DFT results

Crystal; Space group; Case; Theory; Remark; Result; observed
Al1 O6 Sr2 Zr1; No. 225; -; hybrid DFT (HSE06); without LO-TO splitting; highest phonon wavenumber at q = 0 (without LO–TO splitting) 805 cm^-1; -
Ga2TeSe; P-6m2; -2.4% uniaxial strain along [11-20]; GW (G₀W₀@r2SCAN); -; computed bandgap energy 1.57 eV; GaTe0.5Se0.5 (alloy, monoclinic, C2/m): band gap = 1.8 eV (nanostructure, photoluminescence)